First-principles data

WC run on fergusonite LuTaO4 (space group C2/c, No. 15) finished: volume = 11.7 Å^3/atom [experiment: LuTaO4 (P2/c): volume 11.92 Å³/atom (diffraction)]
PET-OMat-S (machine-learned potential) run on CdZnSe2 (space group P-4m2) finished: volume = 26.6 Å^3/atom
PBEsol run on cubic perovskite SrNbO3, uniaxial strain ∥ [111]: +2.4% finished: volume = 13.1 Å^3/atom [experiment: unstrained SrNbO3 (Pnma): volume 13.07 Å³/atom (diffraction)]
PBE run on zinc-blende CdTe (space group F-43m), -1.2% uniaxial strain along [110] finished: volume = 35.7 Å^3/atom [experiment: unstrained CdTe (F-43m): volume 34.01 Å³/atom (diffraction)]
PBEsol run on Fe2PS5 (space group Imma, No. 74) finished: volume = 17.0 Å^3/atom
Stillinger-Weber (force field) run on Hg5Se2Te3 (space group C2, No. 5) finished: volume = 31.4 Å^3/atom
PBEsol run on Y4PSe3 (space group Pm-3m, No. 221) finished: volume = 22.9 Å^3/atom
PET-OMat-S (machine-learned potential) run on ZrMo2HfSi4 (space group Pmm2, No. 25), P = 4 GPa finished: volume = 16.1 Å^3/atom
PET-OMat-S (machine-learned potential) run on Ba2HfVO6 (space group P4/mmm) finished: volume = 13.8 Å^3/atom
PET-OMat-S (machine-learned potential) run on SnSiGe2 (space group P3m1, No. 156), uniaxial strain ∥ [11-20]: -1.5% finished: volume = 25.8 Å^3/atom
PBE run on BaSrZrTiO6 (space group Pmmm), -0.8% uniaxial strain along [010] finished: volume = 13.7 Å^3/atom
MACE-MPA-0 (machine-learned potential) run on Li (space group Fm-3m) finished: volume = 20.0 Å^3/atom [experiment: volume 21.35 Å³/atom (diffraction)]
PBE run on Pb3SnTi2O9 (space group P4mm) finished: volume = 14.5 Å^3/atom
RPBE run on CsGaS2-mC16 (space group C2/c), -2.4% biaxial strain in the (001) plane finished: volume = 35.2 Å^3/atom [experiment: unstrained CsGaS2 (C2/c): volume 30.83 Å³/atom (diffraction)]
PET-OMat-S (machine-learned potential) run on Ge5Sn3 (space group P3m1, No. 156), uniaxial strain ∥ [0001]: -1.2% finished: volume = 28.3 Å^3/atom
PET-OMAD-S (machine-learned potential) run on delafossite CuRhO2 (space group R-3m), +2.4% biaxial strain in the (0001) plane finished: volume = 11.8 Å^3/atom [experiment: unstrained CuRhO2 (R-3m): volume 11.71 Å³/atom (diffraction)]